DD-PBE0 predicts that Be2Sn2P3As (C2) has a calculated minimum vertical band gap of 1.500 eV.

TM gives Pb4Cd2Se3Te3 (Cm) (at 1.5 GPa) a calculated minimum vertical band gap of 0.840 eV.

HSE06+D3(BJ) predicts that C₃S₈ (P1̄) (at a pressure of 3 GPa) has a calculated minimum vertical band gap of 2.387 eV.

hybrid DFT (HSE06) predicts that Lu₃CuSnSe₇ (P6₃) has a calculated minimum vertical band gap of 1.887 eV.

GW (G0W0 from HSE06) gives Ba3CaHf2Se8 (P-3m1) a calculated minimum vertical band gap of 3.276 eV.

hybrid DFT (HSE06) gives Y₄S₃O₄ (Amm2) a calculated minimum vertical band gap of 3.227 eV.

hybrid DFT (HSE06) predicts that GaAl₆NAs₆ (Cm) (+2.4% uniaxial deformation along [100]) has a calculated minimum vertical band gap of 0.983 eV.

DFT (r2SCAN) predicts that In₂GaAlP₄ (R3m) ((0001) in-plane biaxial strain of +1.6%) has a calculated minimum vertical band gap of 1.126 eV.

hybrid DFT (HSE06) gives TlNbF8 (Amm2) a calculated minimum vertical band gap of 4.291 eV and a median optical transition energy of 11.99 eV.

r2SCAN+D3(BJ) predicts that Mg₂Pb₃S₃Se₂ (Imm2) (at a pressure of 2 GPa) has a calculated minimum vertical band gap of 1.004 eV.

DD-RSH-CAM gives HfS3 (Cmcm) a calculated minimum vertical band gap of 1.965 eV. In the lab, HfS3 (monoclinic ZrSe3-type, P21/m) shows a smallest direct gap of 2.3 eV (nanostructure, UV-vis-NIR absorption).

hybrid DFT (HSE06) gives Ba₃ZnSe₄ (R3̄c) (uniaxial ε_[0001] = +1.6%, ε_⊥ = 0) a calculated minimum vertical band gap of 2.786 eV and a median optical transition energy of 6.484 eV.

evGW@r2SCAN predicts that α-PbF2 (Pnma) has a calculated minimum vertical band gap of 7.333 eV. When PbF2 (Fm-3m) is measured, the band gap is 5.84 eV (298 K, reflectance).

hybrid DFT (HSE06) gives Cu₂HgSiSSe₃ (Cm) a calculated minimum vertical band gap of 1.166 eV and a hole conductivity effective mass (directional harmonic mean) of 0.330 m_e.

HSE06+D3(BJ) gives C₆Cl₄S₄ (P2₁/c) a calculated minimum vertical band gap of 2.037 eV and a hole conductivity effective mass (directional harmonic mean) of 2.757 m_e.

revPBE0 predicts that C₂Cl₁₆Si₆ (P1̄) (at a pressure of 1.5 GPa) has a calculated minimum vertical band gap of 6.739 eV.